Simulation summary

* monoclinic Ni3Si4(001) surface in C2/m, 4.5 Å film: PET-OMat-S (machine-learned potential) surface energy 1.47 J/m2
* monoclinic MgAl2Se3S in Cm: r²SCAN elastic Debye temperature 289.3 K
* thortveitite-type Sc2Ge2O7 in C2/m: r2SCANh theoretical widest gap near the Fermi level 6.099 eV, theoretical gap between filled and empty levels 6.099 eV
* hexagonal IrNi5 in P-62m: GGA-PBEsol lattice constant a 4.333 Å, lattice constant c 4.105 Å, density 12.08 g/cm³, mean distance to the nearest neighbour 2.496 Å, shortest distance between two atoms 2.491 Å
* tetragonal HfMoSi4(110) surface in P4/mmm, 6.8 Å film: r²SCAN mean distance to the nearest neighbour 2.586 Å, distance between the film's outermost nuclei 4.639 Å, shortest distance between two atoms 2.505 Å
* Cr3N in P312, neutral Cr vacancy, 24-atom cell: HSE density of states within about 0.4 eV of the Fermi level 0.610 states/eV per atom
* tetragonal NbVRu2 in P4/mmm, neutral ruthenium on the vanadium site, 32-atom cell, from the pure elements: HSE (remark: doubtful: it includes the strain energy of another functional's geometry) formation energy 2.71 eV
* IrAl3 in Cmcm: r²SCAN volume 15.3 Å³/atom
* TiPtNiZn in I-4m2, (100) surface, 5.7 Å film: HSE theoretical band gap 0.00 eV
* T′-La438, indium dopant on a nickel site (site 2 of 2), 1 in 6: r²SCAN (remark: doubtful) substitution energy -0.29 eV
* tetragonal MnFeCoNi in I-4m2: TASK density of states within about 0.2 eV of the Fermi level 0.821 states/eV per atom, mean Fermi velocity 2.919 10⁵ m/s, spin polarisation near the Fermi level -70.46 %, largest spin moment on one atom 3.547 μB
* monoclinic Sc2Pd5PtSi in Cm: r²SCAN volume 16.5 Å³/atom
* trigonal Cs2NaMnH6(11-20) surface in P-3m1, 12.4 Å film: HSE theoretical band gap 1.61 eV
* orthorhombic TaNiP in Pnma, neutral boron interstitial, 24-atom cell, from the pure elements: r²SCAN formation energy 3.40 eV
* trigonal AlGeO3(11-20) surface in P-31m, 9.7 Å film: r²SCAN ionization energy 7.77 eV
* tetragonal SrPdTe(110) surface in I41md, 14.1 Å film: r²SCAN theoretical band gap 0.64 eV
* Bi2S3O12 in C2/c, Ti substituting for Bi, 1 in 4: HSE (remark: doubtful) theoretical widest gap near the Fermi level 3.302 eV
* orthorhombic Ba2In(100) surface in Pnma, 15.7 Å film: r²SCAN density of states within about 0.2 eV of the Fermi level 1.277 states/eV per atom
* trigonal Mg2MnI6 in P-31m, two-dimensional crystal, 1 layer: HISS theoretical band gap 4.59 eV
* trigonal Y3PdZn3Si2 in P31m, neutral yttrium vacancy, 27-atom cell: r²SCAN density of states within about 0.4 eV of the Fermi level 0.414 states/eV per atom
* tetragonal MoPd6Al in P4/mmm, neutral molybdenum vacancy, 32-atom cell, from the pure elements: OFR2 (remark: doubtful: it includes the strain energy of another functional's geometry) formation energy 0.14 eV
* tetragonal Sc3Ru2Au in P4/mmm: HISS theoretical band gap 0.00 eV
* MgHgZnSe3 in P3m1, Tl substituting for Hg, 1 in 4: r²SCAN (remark: doubtful: the moment doesn't fit the electron count, so bands are partly filled on this k-mesh) net spin moment of the cell 0.778 μB, largest spin moment on one atom 0.153 μB
* trigonal TaSn3SSe7 in P3m1, yttrium dopant on a tantalum site, 1 in 4: OFR2 density of states within about 0.4 eV of the Fermi level 0.155 states/eV per atom
* orthorhombic Cd2HgS2Te(010) surface in Imm2, 12.9 Å film: Stillinger-Weber (force field) surface energy 0.86 J/m2
* HfO2 in Pca21, (110) surface, 7.2 Å film: HSE theoretical band gap 5.22 eV; vs experiment: bulk HfO2 (amorphous): band gap 5.7 eV (electron energy loss spectroscopy)
* orthorhombic ordered Mg0.2Zn0.8O(010) surface in Immm, 4.3 Å film: GGA-PBEsol electron affinity 3.92 eV; vs experiment: Mg0.2Zn0.8O (P63mc): electron affinity 3.7 eV (film, UPS and UV-vis Tauc gap)
* Ba2CaAlGaP4 in Cm: GGA-PBEsol volume 24.2 Å³/atom
* rhombohedral titanium disulfide in R3m, two-dimensional crystal, 5 layers: r2SCAN+D3(BJ) (remark: doubtful) electron affinity 6.05 eV
* Al4PAs3 in I-42m, neutral Al-on-As antisite (site 2 of 2), 64-atom cell, from the pure elements: r2SCAN+rVV10 formation energy 4.30 eV
* cubic SrLaCoH6(110) surface in F-43m, 10.3 Å film: GGA-PBEsol work function 2.88 eV
* Al8PNAs2Bi2Sb2 in Pm: HSE (remark: doubtful: it includes the strain energy of another functional's geometry) energy of mixing from Al4PAsBiSb and Al4NAsBiSb in the Pm structure 62.22 meV/atom